Compound & Space group & Method & Volume [Å³ per atom] & measured \\
\hline
Nb$_3$Te$_4$ & P6$_3$/m & SevenNet-l3i5 (machine-learned potential) & 26 & volume = 25.69 Å³/atom (diffraction) \\
BaSi & Cmcm & PET-OMat-S (machine-learned potential) & 32 & volume = 30.97 Å³/atom (diffraction) \\
CsRbW$_4$O$_{12}$ & F$\bar{4}$3m & PET-OMAD-S (machine-learned potential) & 15 & - \\
tetragonal CrB & - & DFT (PBEsol) & 8 & CrB (Cmcm): volume = 8.50 Å³/atom (diffraction) \\
Sn$_2$Ge$_2$Se$_3$Te & Pm & rev-vdW-DF2 & 27 & - \\
RuCoNiCu & I$\bar{4}$m2 & DFT (PBEsol) & 11 & - \\
double perovskite Cs$_2$AgInBr$_6$ & - & DFT (LDA) & 31 & - \\
YS & Immm & DFT (PBE) & 21 & YS (Fm-3m): volume = 20.65 Å³/atom (diffraction) \\
Au$_2$In$_3$Sn & R3m & PET-OMAD-S (machine-learned potential) & 24 & - \\
CuPt-ordered GaInSb2 & R3m & SevenNet-l3i5 (machine-learned potential) & 33 & - \\
SnGeTeSe & Cm & DFT (r2SCAN) & 28 & - \\
beta-InSe & P63/mmc & DFT (LDA) & 28 & - \\
tetragonal MgH$_2$ & - & DFT (PBE) & 10 & volume = 10.27 Å³/atom (diffraction) \\
AlGa$_3$As$_4$ & Pm$\bar{3}$m & SCAN & 19 & - \\
Na$_2$PdH$_4$ & I4/mmm & DFT (r2SCAN) & 13 & - \\
In$_2$Al$_3$As$_3$P$_2$ & Imm2 & GFN1-xTB (tight binding) & 23 & - \\
W4Re & C2/m & EAM (force field) & 15 & - \\
CsRbK$_2$Nb$_4$O$_{12}$ & I4/mmm & r2SCAN+rVV10 & 13 & - \\
HfZr$_3$O$_8$ & I$\bar{4}$2m & DFT (PBEsol) & 11 & - \\
C54 TiGe$_2$ & Fddd & DFT (PBEsol) & 16 & volume = 15.97 Å³/atom (diffraction) \\
Sn3GeO8 & Immm & rigid-ion Morse (force field) & 11 & - \\
CeNi2As2 & I4/mmm & PET-OMat-S (machine-learned potential) & 17 & - \\
CaTiO3 & R-3 & r2SCAN+rVV10 & 12 & CaTiO3 (Pnma): volume = 11.17 Å³/atom (diffraction) \\
Co$_4$C & Pm$\bar{3}$m & PET-OMat-S (machine-learned potential) & 10 & - \\
RhAl & R$\bar{3}$m & LAK & 14 & - \\
zinc-blende AlP & - & PET-OMAD-S+D3(BJ) (machine-learned potential) & 20 & - \\
P2-type NaCoO$_2$ & - & PET-OMat-S (machine-learned potential) & 10 & - \\
In$_4$AsP$_3$ & P$\bar{4}$3m & PET-MAD-S 1.6 (machine-learned potential) & 26 & - \\
Cd$_4$ZnSe$_3$S$_2$ & Cm & DFT (PBEsol) & 25 & - \\
WMo$_2$Si$_6$ & C222 & PET-OMat-S+D3(BJ) (machine-learned potential) & 13 & - \\
α-CsPbBr$_3$ & - & DFT (PBE) & 43 & volume = 40.45 Å³/atom (diffraction) \\
Ta$_4$NbWCN$_5$ & Pm & DFT (PBE) & 12 & - \\